compound  space group  system  theory  volume [Å³/atom]  experimental value
cubic perovskite NaTaO3  -  -  PBE  12.6  volume 12.15 Å³/atom (diffraction)
ordered CdS0.5Se0.5  P3m1  -1.5% biaxial strain in the (0001) plane  Stillinger-Weber (force field)  25.7  -
WZ InP  -  -  SCAN  25.4  InP (F-43m): volume 25.03 Å³/atom (diffraction)
Ni3Fe  I4/mmm  +1.5% uniaxial strain along [110]  EAM (force field)  10.5  unstrained Ni3Fe (Pm-3m): volume 11.14 Å³/atom (diffraction)